Simulation summary

With DFT (PBEsol), we obtain for rhombohedral nickel subsulfide a density of states N(E) averaged over approximately EF ± 0.2 eV of 0.385 states/eV per atom, a G_Hill of 62.04 GPa, an aggregate Young's modulus Y (VRH) of 163.3 GPa, a second-order elastic constant C11 of 244.2 GPa, a second-order elastic constant C12 of 135.4 GPa and a second-order elastic constant C13 of 84.25 GPa.
With DFT (PBE), we obtain for B2 cobalt aluminide (space group Pm-3m) (+0.75% [110] uniaxial strain) a density of states N(E) averaged over approximately EF ± 0.2 eV of 0.421 states/eV per atom, a strain energy of 0.651 meV atom⁻¹ and a uniaxial stress (tension positive) of 2.298 GPa.
Calculations on β-Sn (space group I41/amd) (-2.4% biaxial strain in the (001) plane) with DFT (LDA) yield a density of states N(E) averaged over approximately EF ± 0.2 eV of 0.444 states/eV per atom and an average band velocity magnitude at EF of 12.90 10⁵ m/s.
With DFT (r2SCAN), we obtain for ScPt2 (space group Fd-3m) (using the ScNi2 cell parameters) a density of states N(E) averaged over approximately EF ± 0.2 eV of 0.701 states/eV per atom.
With DFT (LDA), we obtain for B1 niobium carbide (+0.75% [001] uniaxial strain) a density of states N(E) averaged over approximately EF ± 0.2 eV of 0.359 states/eV per atom, an average band velocity magnitude at EF of 8.197 10⁵ m/s, a free-carrier plasma energy averaged over all directions of 7.601 eV, a basal-plane Drude plasma energy ħω_p of 7.619 eV, a Drude plasma frequency for light polarized along c of 7.565 eV and an orientationally averaged ρλ figure of merit of 7.044 10⁻¹⁶ Ω m².
With PW91, we obtain for B2 YZn a density of states N(E) averaged over approximately EF ± 0.2 eV of 1.140 states/eV per atom, an average band velocity magnitude at EF of 2.923 10⁵ m/s, a free-carrier plasma energy averaged over all directions of 4.149 eV and an orientationally averaged ρλ figure of merit of 10.22 10⁻¹⁶ Ω m².
With DFT (PBEsol), we obtain for NbB2 (niobium diboride) (space group P6/mmm) (using the MoB2 cell parameters) a density of states N(E) averaged over approximately EF ± 0.2 eV of 0.316 states/eV per atom and an average band velocity magnitude at EF of 8.802 10⁵ m/s.
Calculations on Ge (germanium) (at a pressure of 4 GPa) with GFN1-xTB (tight binding) yield a density of states N(E) averaged over approximately EF ± 0.2 eV of 0.035 states/eV per atom.
With vdW-DF-C09, we obtain for ReC2 (space group P63/mmc) a density of states N(E) averaged over approximately EF ± 0.2 eV of 0.383 states/eV per atom.
With AM05, we obtain for A15 Mo3Al (at a pressure of 12 GPa) a density of states N(E) averaged over approximately EF ± 0.2 eV of 0.379 states/eV per atom.
With r2SCAN+SOC, we obtain for ZrTe (space group P-6m2) (+1.2% uniaxial strain along [0001]) (remark: doubtful) a density of states N(E) averaged over approximately EF ± 0.2 eV of 0.137 states/eV per atom.
With PW91, we obtain for WVC2 (space group Pmm2) a density of states N(E) averaged over approximately EF ± 0.2 eV of 0.724 states/eV per atom and an average band velocity magnitude at EF of 2.963 10⁵ m/s.
Calculations on PbGaSnH (space group P3m1) with DFT (LDA) (remark: doubtful) yield a density of states N(E) averaged over approximately EF ± 0.2 eV of 0.173 states/eV per atom.
Calculations on LiAlGe (space group F-43m) with DFT (LDA) yield a density of states N(E) averaged over approximately EF ± 0.2 eV of 0.030 states/eV per atom.
With DFT (PBEsol), we obtain for MgGeP2 (magnesium germanium phosphide) (space group R-3m) a density of states N(E) averaged over approximately EF ± 0.2 eV of 0.479 states/eV per atom and an average band velocity magnitude at EF of 5.822 10⁵ m/s.
Calculations on Mo3Ir (space group P-6m2) with RPBE yield a density of states N(E) averaged over approximately EF ± 0.2 eV of 1.003 states/eV per atom and an average band velocity magnitude at EF of 3.924 10⁵ m/s.
Calculations on SrZn5 (space group P6/mmm) with DFT (r2SCAN) yield a density of states N(E) averaged over approximately EF ± 0.2 eV of 0.352 states/eV per atom.
Calculations on MgNiSb (space group F-43m) (using the MgPdSb cell parameters) with DFT (PBEsol) yield a density of states N(E) averaged over approximately EF ± 0.2 eV of 0.557 states/eV per atom, an average band velocity magnitude at EF of 6.060 10⁵ m/s and a largest atomic spin magnetic moment of 0.000 Bohr magnetons.
With DFT (r2SCAN), we obtain for fluorite-type LuH2 (space group Fm-3m) (at 2 GPa) a density of states N(E) averaged over approximately EF ± 0.2 eV of 0.178 states/eV per atom, an average band velocity magnitude at EF of 7.746 10⁵ m/s, a free-carrier plasma energy averaged over all directions of 5.318 eV and an orientationally averaged ρλ figure of merit of 13.75 10⁻¹⁶ Ω m².
Calculations on Hf2TaC2N (space group P-3m1) with DFT (PBEsol) yield a density of states N(E) averaged over approximately EF ± 0.2 eV of 0.247 states/eV per atom, a G_Hill of 202.3 GPa, an aggregate Young's modulus Y (VRH) of 491.9 GPa, a second-order elastic constant C11 of 543.9 GPa, a second-order elastic constant C12 of 139.6 GPa and a second-order elastic constant C13 of 177.9 GPa.
Calculations on TiWAlC (space group P63mc) with PW91 yield a density of states N(E) averaged over approximately EF ± 0.2 eV of 0.439 states/eV per atom.
Calculations on tetragonal LaC2 (space group I4/mmm) (at 12 GPa) with DFT (PBEsol) yield a density of states N(E) averaged over approximately EF ± 0.2 eV of 0.298 states/eV per atom, an average band velocity magnitude at EF of 7.966 10⁵ m/s, a free-carrier plasma energy averaged over all directions of 6.223 eV, a basal-plane Drude plasma energy ħω_p of 5.804 eV, a Drude plasma frequency for light polarized along c of 6.987 eV and an orientationally averaged ρλ figure of merit of 11.34 10⁻¹⁶ Ω m².
Calculations on TiTa2Ru3 (space group P4/mmm) with DFT (r2SCAN) yield a density of states N(E) averaged over approximately EF ± 0.2 eV of 0.859 states/eV per atom, a free-carrier plasma energy averaged over all directions of 5.494 eV, a basal-plane Drude plasma energy ħω_p of 5.311 eV, a Drude plasma frequency for light polarized along c of 5.842 eV, an orientationally averaged ρλ figure of merit of 7.810 10⁻¹⁶ Ω m² and a (ρλ)_ab of 9.127 10⁻¹⁶ Ω m².
Calculations on Ru (ruthenium) with DFT (PBEsol) yield a density of states N(E) averaged over approximately EF ± 0.2 eV of 0.773 states/eV per atom, an average band velocity magnitude at EF of 7.072 10⁵ m/s, a G_Hill of 216.8 GPa, an aggregate Young's modulus Y (VRH) of 539.3 GPa, a second-order elastic constant C11 of 633.0 GPa and a second-order elastic constant C12 of 207.3 GPa. In the lab, it shows a shear modulus of 176 GPa, a Young's modulus of 432 GPa (hcp), a C11 of 563 GPa and a C12 of 187.4 GPa (hexagonal, single crystal, 293 K, ultrasonic).